Q: What does MACE-MPA-0 (machine-learned potential) give for NaLi2Ac3Sb3H3 in R3, No. 146?
A: The bulk modulus is 63 GPa.

Task: estimate the r2SCAN meta-GGA result for Sc2AuO2 in I4/mmm, No. 139.
Answer: energy of formation -2.75 eV/atom

Q: What does PET-MAD-S 1.6 (machine-learned potential) give for HgGa2SnAs4 in I-42m?
A: The elastic constant C44 is 41.30 GPa, the Poisson's ratio (Hill average) is 0.279, the longitudinal speed of sound in a polycrystal is 4.025 km/s, the transverse speed of sound in a polycrystal is 2.227 km/s and the elastic Debye temperature is 250.7 K.

Q: What does r2SCAN meta-GGA give for LaCoPt2Al2 in Cccm, No. 66?
A: The elastic Debye temperature is 347.6 K.

Task: estimate the r2SCAN meta-GGA result for SrMg4Ge3 in P4/mmm, No. 123.
Answer: energy of formation -0.46 eV/atom

Q: What does LAK give for BaCaLa2Au in P4/mmm?
A: The calculated band gap is 0.00 eV.

Q: What does DFT (PBEsol) give for AgCuIn2SeS3 in P1, No. 1?
A: The transverse speed of sound in a polycrystal is 1.966 km/s and the elastic Debye temperature is 231.7 K.

Task: estimate the PET-MAD-S 1.6 (machine-learned potential) result for KNa2Sb in Fm-3m, No. 225 (-0.8% equibiaxial strain in (001)).
Answer: energy relative to the unstrained cell 0.503 meV/atom and mean in-plane stress, positive in tension -0.339 GPa

Task: estimate the r²SCAN+rVV10 result for Ti4NbS5Se5 in P3m1, No. 156 (remark: without LO-TO splitting).
Answer: top optical phonon 383 cm-1

Q: What does DFT (PBEsol) give for Ti4RhAg in P4/mmm, No. 123?
A: The elastic constant C33 is 173.4 GPa, the elastic constant C44 is 89.57 GPa, the Drude plasma energy (mean over directions) is 3.425 eV, the Drude plasma energy (in the basal plane) is 3.662 eV, the Drude plasma energy (along c) is 2.892 eV and the resistivity times mean free path, ρλ (mean over directions) is 15.40 10⁻¹⁶ Ω m².

Q: What does HSE06+D3 give for H5NBr2 in Imm2, No. 44 (under 4 GPa pressure)?
A: The longest distance from Br to its first shell of neighbours is 2.026 Å and the change in volume is -17.79 %.

Q: What does DFT-LDA give for CoBi in P6_3/mmc, No. 194 (remark: without LO-TO splitting)?
A: The top optical phonon is 239 cm-1.

Q: What does DFT (PBEsol) give for SrZn4Pd in P-6m2?
A: The calculated band gap is 0.00 eV.

Q: What does HSE06 hybrid DFT give for La2Pd2ZnHgGa4 in C222, No. 21 (remark: doubtful: the cell and its end members may not have kept one structure)?
A: The energy of mixing from LaPdZnGa2 and LaPdHgGa2 in the I-4m2 structure is -3.615 meV/atom.

Task: estimate the MACE-MPA-0 (machine-learned potential) result for TiTaGaC in P-3m1, No. 164 (using the HfTaGaC cell parameters) (remark: without LO-TO splitting).
Answer: top optical phonon 528 cm-1

Q: What does DFT (PBEsol) give for Sr4CdHgAs4 in Cm, No. 8 (-1% equibiaxial strain in (001)) (remark: without LO-TO splitting)?
A: The top optical phonon is 189 cm-1.

Task: estimate the MACE-MPA-0 (machine-learned potential) result for Ti3InN in Pm-3m, No. 221.
Answer: volume 14.9 Å³/atom

Q: What does MACE-MPA-0 (machine-learned potential) give for Zr2PdNiCu2In2 in P-4m2, No. 115?
A: The volume is 16.9 Å³/atom.

Task: estimate the DFT-LDA result for Co2Si in P-62m, No. 189.
Answer: density of states within about 0.2 eV of the Fermi level 1.112 states/eV per atom, spin polarisation near the Fermi level -43.39 % and largest spin moment on one atom 0.868 μB

Q: What does MACE-MPA-0 (machine-learned potential) give for Cd2HgBe2S5 in R3m, No. 160?
A: The volume is 21.4 Å³/atom.

Q: What does r2SCAN meta-GGA give for AuAgCu in I4mm, No. 107?
A: The calculated band gap is 0.00 eV.

Task: estimate the SevenNet-0 (machine-learned potential) result for TiNb2C2 in Immm, No. 71.
Answer: volume 12.9 Å³/atom

Q: What does optB88-vdW give for ScPo in P63/mmc (remark: without LO-TO splitting)?
A: The top optical phonon is 174 cm-1.

Task: estimate the optPBE-vdW result for LaNiGa in P-6m2, No. 187.
Answer: energy of formation -0.57 eV/atom

Task: estimate the PET-OMAD-S (machine-learned potential) result for CdO in R3m, No. 160 (remark: without LO-TO splitting).
Answer: top optical phonon 439 cm-1
In the lab, CdO (rocksalt, Fm-3m) shows a highest zone-centre phonon of 262 cm⁻¹ (infrared measurements).

Q: What does DFT (PBEsol) give for WRuIr2 in I-4m2, No. 119?
A: The energy of formation is -0.20 eV/atom.

Q: What does PET-OMAD-S (machine-learned potential) give for MgIr2Ga in P4/mmm, No. 123 (-0.75% equibiaxial strain in (100))?
A: The volume is 13.8 Å³/atom.

Q: What does DFT (PBEsol) give for Sn4SSeTe2 in Pmm2, No. 25?
A: The energy of formation is -0.35 eV/atom.

Q: What does DFT (PBEsol) give for Cd3HgS2Te2 in P3m1, No. 156?
A: The lowest optical phonon at the zone centre (negative if imaginary) is 18.81 cm⁻¹.

Q: What does BEEF-vdW give for I2BrF in C2/m?
A: The volume is 40.6 Å³/atom.

Task: estimate the PET-OMAD-S (machine-learned potential) result for MgAg2GeS4 in P-42m, No. 111.
Answer: lowest optical phonon at the zone centre (negative if imaginary) 38.40 cm⁻¹, mean lattice thermal conductivity at 300 K 1.694 W/(m K), lattice thermal conductivity across the c axis at 300 K 1.798 W/(m K), lattice thermal conductivity along the c axis at 300 K 1.484 W/(m K) and mean lattice thermal conductivity at 300 K with a single isotope of each element 1.706 W/(m K)

Task: estimate the PBEsol+DMFT result for Pb2ZrNbO6 in R3m, No. 160.
Answer: largest lasting moment of a d shell in the paramagnet 0.365 μB, largest instantaneous moment of a d shell 1.470 μB and mass enhancement of the quasiparticles 1.342